Simulation summary

alpha-tin (Fd-3m) (pressure: 4 GPa) was studied in PBE, where its V/N equals 33.9 Å3/atom. As measured, Sn (Fd-3m) at ambient pressure has a volume of 34.19 Å³/atom (diffraction).
beta-lithium nitride was studied in RPBE, where its V/N equals 9.2 Å3/atom. In experiments on Li3N (P6/mmm), the volume is 11.36 Å³/atom (diffraction).
Within AM05, ScAlN<sub>2</sub> (R-3m) (-0.8% isotropic strain within the (0001) plane) is found to have a V/N of 9.6 Å3/atom.
perovskite potassium zinc fluoride was studied in PBEsol, where its V/N equals 13.3 Å3/atom. As measured, it has a volume of 13.29 Å³/atom (diffraction).
Within GFN1-xTB (tight binding), 3C-gallium phosphide (pressure: 1 GPa) is found to have a V/N of 22.2 Å3/atom. When GaP (F-43m) at ambient pressure is measured, the volume is 20.24 Å³/atom (diffraction).
GeSi<sub>3</sub> (Fmm2) (uniaxial strain ε = -1% along [100]) was studied in Tersoff (force field), where its V/N equals 21.8 Å3/atom.
Within vdW-DF2, cesium silver bismuth bromide double perovskite is found to have a V/N of 38.8 Å3/atom.
Within PBE, cubic gallium arsenide (pressure: 8 GPa) is found to have a V/N of 21.4 Å3/atom. Experiment gives GaAs (F-43m) at ambient pressure a volume of 22.59 Å³/atom (diffraction).
B2 AuZn was studied in SevenNet-0 (machine-learned potential), where its V/N equals 16.4 Å3/atom. Measurements on it find a volume of 15.48 Å³/atom (diffraction).
rhombohedral perovskite potassium niobate (uniaxial strain ε = +1% along [0001]) was studied in PET-OMAD-S (machine-learned potential), where its V/N equals 12.9 Å3/atom. In experiments on unstrained KNbO3 (P4mm), the volume is 12.98 Å³/atom (diffraction).
graphite (carbon) (P6<sub>3</sub>/mmc) (pressure: 8 GPa) was studied in rev-vdW-DF2, where its V/N equals 7.7 Å3/atom. As measured, C (P63/mmc) at ambient pressure has a volume of 8.82 Å³/atom (diffraction).
Within PBEsol, NaCl-type tin antimonide is found to have a V/N of 28.2 Å3/atom. When it is measured, the volume is 28.79 Å³/atom (diffraction).
CaAl2Si2-type BaMg<sub>2</sub>As<sub>2</sub> was studied in PET-MAD-S 1.6+D3(BJ) (machine-learned potential), where its V/N equals 26.6 Å3/atom.
rock-salt barium sulfide was studied in PET-OMat-S (machine-learned potential), where its V/N equals 33.7 Å3/atom. Experiment gives it a volume of 32.58 Å³/atom (diffraction).
Within PBEsol, CdO (Fm-3m) is found to have a V/N of 13.0 Å3/atom. As measured, it has a volume of 12.94 Å³/atom (diffraction).
cubic Ca<sub>3</sub>PCl<sub>3</sub> was studied in LDA, where its V/N equals 24.3 Å3/atom. When it is measured, the volume is 26.22 Å³/atom (diffraction).
Within r2SCAN, rock-salt lead selenide (Fm-3m) is found to have a V/N of 29.5 Å3/atom. As measured, it has a volume of 28.45 Å³/atom (120 K, diffraction).
Within MACE-MPA-0 (machine-learned potential), InB2N2P (P3m1) is found to have a V/N of 10.9 Å3/atom.
AlB<sub>2</sub>N<sub>2</sub>P (P3m1) (-3% isotropic strain within the (0001) plane) was studied in LAK, where its V/N equals 9.2 Å3/atom.
GaInSb<sub>2</sub> (C222) was studied in r2SCAN, where its V/N equals 25.6 Å3/atom.
ZrCd<sub>2</sub>Al (Fm-3m) was studied in SevenNet-l3i5 (machine-learned potential), where its V/N equals 20.5 Å3/atom.
Within LDA, NbO (niobium monoxide) (Pm-3m) (pressure: 6 GPa) is found to have a V/N of 11.6 Å3/atom. In the lab, NbO (Pm-3m) at ambient pressure shows a volume of 12.44 Å³/atom (diffraction).
V<sub>2</sub>CN (P-6m2) was studied in optB88-vdW, where its V/N equals 10.4 Å3/atom.
Within PBEsol, Sc<sub>2</sub>AsP (P4/mmm) is found to have a V/N of 18.9 Å3/atom.